r2SCAN with the gap of HSE06, with independent particles gives orthorhombic SrLaInO4 (space group No. 29) a n_max at 450 nm of 2.03.
r2SCAN+rVV10 predicts that monoclinic Be2Si2Bi3P (space group No. 5) has an atomic volume of 23.9 A^3/atom.
DFT-r2SCAN gives tetragonal RuSbO4 (space group No. 109) a ρ_calc of 7.04 g/cm³, a formation energy ΔE_cp relative to the most competing phases of -8 meV/atom and a cohesive energy of 4.72 eV atom⁻¹.
phonons at Γ and the response to a field (r2SCAN+rVV10) predicts that YSb3S6 (space group P21/m) has a static relative permittivity supplied to AMSET of 36.0 and an effective polar-optical-phonon (POP) energy of 24 meV.
DFT-HSE06 gives monoclinic Sb2SiO5 (space group No. 15) an atomic volume of 14.2 A^3/atom.
Boltzmann equation in PET-MAD, on a structure that the potential relaxed and DFT didn't predicts that kesterite Ag2ZnGeS4 (temperature: 300) has a direction-averaged lattice thermal conductivity at room temperature from the phonon BTE with a machine-learning interatomic potential of 0.674 W m-1 K-1, a largest eigenvalue of the κ_l tensor at room temperature (MLIP + BTE) of 0.68 W m-1 K-1, a smallest principal value of the MLIP-based BTE lattice thermal conductivity tensor at room temperature of 0.67 W m-1 K-1, a ratio of maximum to minimum directional lattice thermal conductivity at room temperature from the Boltzmann transport equation with a machine learning interatomic potential of 1.02, a κ_L,avg (300 K, isotopically pure, BTE, MLIP) of 0.68 W m-1 K-1 and an average phonon linewidth-to-frequency ratio at room temperature from the Boltzmann transport equation with a machine-learned interatomic potential of 4.96 %.
r2SCAN+U+rVV10 predicts that tetragonal FeTiSbO6 (space group No. 102) has a maximum local magnetic moment of 4.03 μ_B, a net magnetization of 0.00 T and an energy of the lowest non-ferromagnetic order relative to the ferromagnetic state of -10 meV per magnetic atom.
DFT-r2SCAN gives monoclinic CuCoBr4 (space group No. 10) a bulk modulus B_0 of 17 GPa.
As measured, Ag2BiO3 (Pnn2) has a volume of 15.10 Å³/atom (diffraction). DFT-HSE06 gives orthorhombic Ag2BiO3 (space group No. 34) an atomic volume of 15.3 A^3/atom.
r2SCAN+rVV10 gives tetragonal Mg2TeS (space group No. 122) a net spin moment of 0.00 μB per atom.
Eliashberg theory (on r2SCAN's linear response, with PBEsol's spin-orbit correction) gives rhombohedral PtIrTe3 (space group No. 166) a r2SCAN electronic specific heat coefficient γ, including any spin-orbit correction of 9.81 mJ/(mol K²), a T_c (anisotropic Eliashberg, r2SCAN, any SOC correction included) of 1.7 K, an electron-phonon coupling parameter λ_el-ph of 0.59, an isotropic Migdal–Eliashberg critical temperature of 1.4 K, a clean-limit London penetration depth (r2SCAN, with any spin-orbit correction) of 64 nm and a ξ_0 (clean limit, r2SCAN + any SOC correction) of 308 nm.
r2SCAN+U gives rhombohedral BaMn2(PO4)2 (space group No. 148) a bulk modulus B_0 of 72 GPa.